Simulation summary

compound, space group, case, functional, remark, theoretical smallest direct gap [eV], measured
ordered Sn₀.₅Si₀.₅O₂, Pc, -, DFT (LDA), -, 2.679, -
Al₃Ga₃WO₁₂, R3, -, revTPSS, -, 3.086, -
Mg₂ZnO₃, P3̄m1, -, optB88-vdW, -, 3.134, -
C, Fd-3m, -, rVV10, -, 5.623, "smallest direct gap 7.3 eV (diamond, 298 K)"
NaYOS, Pmm2, -, HSEsol, -, 2.952, -
HfSnO4, Cm, -, HSE06@PBE, -, 4.643, -
LiAgF₂, Pmn2₁, -, HSE06@PBE, -, 3.402, -
ZrSiC₂, P6₃mc, -, DFT (r2SCAN), -, 0.944, -
Ga₅AlAs₆, P31m, -, DFT-PBEsol, -, 0.573, -
TiS₂, -, sheet, DFT-PBE, doubtful: the gap is so narrow that the bands may be crossed or inverted, 0.418, -
Ag₂TaNbO₆, R3, +1% biaxial strain in the (0001) plane, HSE06@PBE, -, 3.850, -
elpasolite Cs₂NaInF₆, -, -, PBE+D3+SOC, -, 5.321, -
CuAu-ordered Ga2PAs, P-4m2, -, GW (G0W0@PBE), -, 1.306, "GaP0.5As0.5 (alloy, F-43m): smallest direct gap 2.04 eV (polycrystal, 1e+17 carriers per cm³, 300 K, electroreflectance)"
MgZnSSe, Pmm2, "+2% uniaxial strain along [001], other dimensions held", GLLB-SC, -, 3.488, -
TlGaTe₂, I4/mcm, -1.5% uniaxial strain along [001], HSE06@PBE, -, 0.583, -
Na₂Zn₂O₃, P4₃2₁2, -1% biaxial strain in the (100) plane, HSE06@PBE, -, 3.018, -
CsAu₃Se₂, P3̄m1, "-2.25% biaxial strain in the (10-10) plane, other dimensions held", HSE06@PBE, -, 2.212, -
Y₂Sb₄Te₉, -, sheet, HSEsol, -, 1.446, -
HfGeO₄, P4̄m2, -, DFT (LDA), -, 0.892, -
WMo3O12, Pm, +1.5% biaxial strain in the (001) plane, HSE06@PBE, -, 4.122, -
cubic SrTiO₃, Pm3̄m, +1.5% biaxial strain in the (111) plane, PBE0, -, 4.245, "unstrained SrTiO3 (cubic perovskite, Pm-3m): smallest direct gap 3.77 eV (single crystal, 300 K, spectroscopic ellipsometry)"
InAlAsSb, Pmm2, on the lattice of GaAlAsSb, HSE06+D3(BJ), -, 1.272, -
KMgP, P4/nmm, -, DFT (r2SCAN), -, 2.355, -
MoTe2, -, sheet, DFT-PBE, -, 1.220, -